Cr (space group Im-3m) by HSE => spin moment at the Cr site 3.24 μ_B [experiment: ordered moment 0.41 μB (for Cr)]
zinc chromium selenide ZnCr$_{2}$Se$_{4}$ (space group Fd$\bar{3}$m), with r2SCAN cell and atomic positions by PBEsol with its own U and V => spin moment at the Cr site 3.28 μ_B [experiment: ordered moment 3 μB (for Cr, 4.2 K)]
AlB2-type CrB$_{2}$ by PBE0 => spin moment at the Cr site 2.36 μ_B [experiment: ordered moment 0.5 μB (hexagonal C32 (AlB2-type), single crystal, for Cr, neutron scattering)]
B1 CrN by PBE0 => spin moment at the Cr site 2.43 μ_B [experiment: ordered moment 2.4 μB (for Cr, in the orthorhombic phase below the Néel point, by neutron diffraction)]
orthorhombic SmCrO$_{3}$ by r2SCAN0 (remark: 4f moments left out) => spin moment at the Cr site 2.42 μ_B
FeSi-type CrSi by r²SCAN => spin moment at the Cr site 2.05 μ_B
CrCl3 (space group C2/m) by rVV10 => spin moment at the Cr site 2.58 μ_B [experiment: CrCl3 (R-3): ordered moment 2.86 μB (single crystal, for Cr, 5.5 K, single-crystal neutron diffraction)]
uvarovite (Ca$_{3}$Cr$_{2}$Si$_{3}$O$_{12}$) by r2SCAN+D3 => spin moment at the Cr site 2.43 μ_B